Simulation summary

With BLYP, we obtain for tetragonal IrCuMg4 (No. 123) a volume of 21 Å³/atom.
With GGA-PBEsol, we obtain for tetragonal SnSe2 (No. 122) (-4.5% uniaxial deformation along [110]) (remark: doubtful: it relaxed to a cell whose proportions differ from the given one's by over 8%) a volume of 29 Å³/atom. In the lab, unstrained SnSe2 (P-3m1) shows a volume of 25.74 Å³/atom (diffraction).
Calculations on D022 TaAl3 (+1% biaxial strain parallel to (001)) with HISS+SOC yield a volume of 16 Å³/atom. Experiment gives unstrained TaAl3 (I4/mmm) a volume of 15.75 Å³/atom (293 K, diffraction).
With HSE, we obtain for Ta3Fe3Ni3AlGa2 (Imm2) a computed band gap of 0.0 eV.
With Stillinger-Weber (force field), we obtain for monoclinic Cd3SSe2 (No. 8) a volume of 27 Å³/atom.
Calculations on tetragonal MgZrZn (No. 129) with HSE yield a volume of 20 Å³/atom.
With r²SCAN, we obtain for RuB2-type OsB2 (+2% biaxial strain in (001), no Poisson relaxation) an electron-phonon coupling constant λ of 0.559 and an electrons' mean free path at 300 K of 5.596 nm. As measured, unstrained OsB2 (Pmmn) has an electron–phonon coupling constant of 0.5 (by McMillan's formula, inverted McMillan formula).
With GGA-PBEsol, we obtain for triclinic Ag2CuAsO4 (No. 1) (remark: doubtful: the gap is so narrow that the bands may be crossed or inverted) a computed smallest direct gap of 0.539 eV.
With WC, we obtain for inverse perovskite La3InO (0.5 GPa) a density of states within about 0.2 eV of the Fermi level of 0.637 states/eV per atom.
With GGA-PBEsol, we obtain for orthorhombic AuSnSb2 (No. 65) (2 GPa) a lowest optical phonon at the zone centre (negative if imaginary) of 61.18 cm⁻¹.
With CHGNet 0.3.0 (machine-learned potential), we obtain for rhombohedral ZnHfO3 (No. 161) (-0.75% uniaxial deformation along [1-100]) an energy relative to the unstrained cell of 0.369 meV/atom and a uniaxial stress, positive in tension of -1.385 GPa.
Calculations on hexagonal TiWSe2Te2 (No. 187) (in the unit cell of NbWSe2Te2) with r2SCAN+rVV10 yield a mean distance to the nearest neighbour of 2.650 Å and a mean distance from the Ti site to its 6 nearest neighbours of 2.734 Å.